First-principles data

[PET-OMat-S (machine-learned potential)] orthorhombic InB4N5 (space group Imm2, No. 44), 3 GPa: mean lattice thermal conductivity at 300 K = 52.35 W/(m K), mean lattice thermal conductivity at 300 K with a single isotope of each element = 55.60 W/(m K)
[PBEsol] tetragonal Cs4OCl2 (space group I4/mmm, No. 139): volume = 39.6 Å³ per atom
[r2SCAN+D3(BJ)-ATM] monoclinic Ca2YAgSe4 (space group P2/m, No. 10): volume = 24.7 Å³ per atom
[rVV10] tetragonal Nb3Te2 (space group I4/mmm, No. 139) (remark: without LO-TO splitting): highest zone-center phonon = 252 cm⁻¹
[LDA] monoclinic Sb3ScSe2S2Te2 (space group Cm, No. 8): calculated band gap = 0.69 eV
[vdW-DF-C09] monoclinic PNO (space group Cc, No. 9), (001) in-plane biaxial strain of +1.5%: energy relative to the unstrained cell = 1.048 meV/atom, mean in-plane stress, positive in tension = 0.941 GPa
[HSE06] MoP (space group P-6m2), +3% biaxial strain in the (11-20) plane: calculated band gap = 0.00 eV; vs observed: unstrained MoP (P-6m2): band gap = 0 eV (a metal, no gap)
[HSE06] hexagonal ZrAuGa (space group P63mc, No. 186): density of states within about 0.2 eV of the Fermi level = 0.225 states/eV per atom